Calculated properties

HSE06 predicts that ordered Ti0.25Zr0.75N [Pmmm] has a calculated band gap of 0.00 eV.
M06-SX predicts that Ba3HfZrTiO9 [P3m1] ((0001) biaxial strain, ε = -1%) has a calculated band gap of 4.72 eV.
HSE06 predicts that MnS2 [Pa-3] has a calculated band gap of 1.87 eV.
evGW0@r2SCAN predicts that KLaSn2O6 [Imm2] has a calculated band gap of 3.88 eV.
r²SCAN predicts that YRh3Ga2 [P6/mmm] has a calculated band gap of 0.00 eV.
When Ga0.4Al0.6N (alloy, wurtzite, P63mc) is measured, the band gap is 4.72 eV (film, 295 K, optical transmission). HSE06 predicts that ordered Ga0.4Al0.6N [I4/mmm] (strained +2.4% in shear between [110] and [001]) has a calculated band gap of 3.33 eV.
HSE06 gives ScCoFeGe2 [F222] a calculated band gap of 0.00 eV.
rev-vdW-DF2 gives Sc3In2GaN6 [P3m1] (strained +2.25% in shear between [1-100] and [0001]) a calculated band gap of 1.25 eV.
HSE06 gives Ir2PtNi [I-4m2] (on the lattice of Ir2CoNi) a calculated band gap of 0.00 eV.
PBEsol+D3(BJ) gives NBrCl [P-1] a calculated band gap of 1.75 eV.
HSE06@PBE predicts that ZrGeO4 [I41/a] (at 15 GPa) has a calculated band gap of 6.31 eV.
PBEsol+DMFT gives Sc3NiGa2Al3 [P-62m] a calculated band gap of 0.00 eV.
B3PW91 predicts that Al2AsSb [I-42d] has a calculated band gap of 2.28 eV.
r2SCAN0 predicts that Rb2K2BeAsP [R3m] (uniaxial strain ∥ [11-20]: -3%) has a calculated band gap of 2.33 eV.
HSE06 gives LaPt2CuSi2 [P-3m1] a calculated band gap of 0.00 eV.
PBE0 predicts that RuPSe [P2_1/c] (at the lattice parameters of RuAsSe) has a calculated band gap of 1.46 eV.
HSE06 predicts that Ga2AlP2As [I-4m2] (-2.25% biaxial strain in the (001) plane, other dimensions held) has a calculated band gap of 1.94 eV.
r²SCAN gives SrB2HfO6 [R-3c] a calculated band gap of 5.96 eV.
HSE06 predicts that MgYZn4 [Immm] has a calculated band gap of 0.00 eV.
LAK gives ordered In0.25Al0.75As0.25P0.25Sb0.5 [Cm] a calculated band gap of 1.15 eV.
HSE06 predicts that TiVWN3 [P-6] has a calculated band gap of 0.00 eV.
GW (G0W0@HSE06) gives K2ScO6Cl [Fm-3m] a calculated band gap of 3.51 eV.
r²SCAN gives MgCd2Be2Te5 [I-4m2] (+2.25% shear strain between [001] and [110]) a calculated band gap of 2.10 eV.
optB86b-vdW predicts that ZnGa2SiAs4 [I-42m] (+1% biaxial strain in the (100) plane) has a calculated band gap of 0.58 eV.